Computed values

K$_{2}$LiOCl (space group No. 123) by r2SCAN+rVV10 → formation energy -1.81 eV per atom
Rb3OCl (space group Cmcm) by DFT-r2SCAN → net spin moment 0.00 μB per atom
AuAlS2 (space group R-3m) by DD-r2SCANH with spin-orbit coupling → calculated band gap 2.71 eV
AgBiSeS (space group Pmn21) by r2SCAN+D4 → formation energy -0.30 eV per atom
Ca$_{2}$ThAs$_{2}$Br$_{2}$ (space group No. 166), carriers: electrons by derived from a calculation of masses (PBEsol's bands fitted to HSE06's, without spin-orbit coupling) → limited conduction-band DOS effective mass from HSE06 1.64 m_e
Sr$_{3}$SiI$_{2}$ (space group No. 71) by r2SCAN+rVV10 with independent particles and r2SCAN+rVV10's gap, where absorption reaches 1 per μm (remark: by direct transitions alone, 0.29 eV above the indirect gap) → photon energy at α = 1 × 10⁴ cm⁻¹ 0.50 eV
CoPdAs (space group P4/nmm) by DFT-r2SCAN → formation energy -0.28 eV per atom
NaZnP (space group P4/nmm) by DD-r2SCANH with spin-orbit coupling → calculated band gap 1.93 eV
Zr$_{5}$Si$_{3}$N (space group No. 193) by DFT-r2SCAN → net spin moment 0.00 μB per atom
BaTiO3 (space group R3m) by DFT-r2SCAN → volume per atom 26.9 A^3/atom; vs measured: BaTiO3 (Pm-3m): volume 12.89 Å³/atom (diffraction)
FeP$_{3}$ (space group No. 204) by DFT-r2SCAN → maximum on-site magnetic moment 0.91 μB, magnetic polarization J 0.18 T, absolute spin polarisation at the Fermi level 64 %, energy gain of the FM state over the most stable alternative spin configuration 9 meV per magnetic atom
Lu$_{3}$YSn$_{2}$C$_{2}$ (space group No. 156) by DFT-r2SCAN → volume per atom 21.0 A^3/atom
CaBC$_{7}$ (space group No. 187), wavelength: 633, thickness: 10 by DFT-PBEsol → smallest principal plasma frequency ħω_p 2.82 eV, middle principal plasma frequency normalised by the highest 1, photon-energy span of the optically clear window above the lowest-lying plasmon mode 0.00 eV, reflectivity at 633 nm 11 %, quasi-static Q$_{LSPR}$ (−ε$_{1}$/ε$_{2}$) at 633 nm 0.00, L* 50
CsHgScSe$_{3}$ (space group No. 63) by r2SCAN+rVV10 → lowest optic-mode frequency ω$_{opt}$,min 32 cm⁻¹, highest optical phonon frequency for q → 0 including the nonanalytic term 260 cm⁻¹, total width Δω of the hyperbolic spectral ranges 182 cm⁻¹, lowest IR-active phonon frequency 41 cm⁻¹
Ba$_{2}$CaGa (space group No. 65) by DFT-r2SCAN → ρ$_{calc}$ 3.57 g/cm³, cohesion energy 2.47 eV per atom, electronic DOS g(E$_{F}$) 0.666 per eV per atom
Pb$_{2}$OSe (space group No. 59) by DFT-HSE06 → calculated min. direct gap 1.73 eV